First-principles data

According to r2SCAN+rVV10, SrCuSbSeS2 (space group Pmn21) has a ΔHf of -1.0 eV/atom.

At the HSE level, Th2TiN4 (thorium titanium nitride) (space group Cmce, #64) shows a calculated bandgap energy of 1.2 eV.

At the r²SCAN level, the (110) face of ε-Al8Fe5 shows a workfunction of 4.4 eV.

According to r²SCAN, the (102) face of chalcopyrite copper indium telluride has a specific surface energy of 0.4 J/m2.

At the r²SCAN level, Ag_i in LuMoO12P3 (space group R-3, #148) (remark: may include the filling of a band) shows a binding energy of a single interstitial Ag atom of 0.01 eV.

According to r²SCAN, barium thorate (space group Pnma, #62) has a ΔHf of -3.6 eV/atom.

At the r²SCAN level, orthorhombic perovskite cadmium hafnate shows a K0 of 189 GPa.

At the r²SCAN level, KCoO2 (potassium cobalt oxide) (space group P4/nmm, #129) shows a volume per atom of 14 Å³/atom. Measurements on it find a volume of 14.36 Å³/atom (diffraction).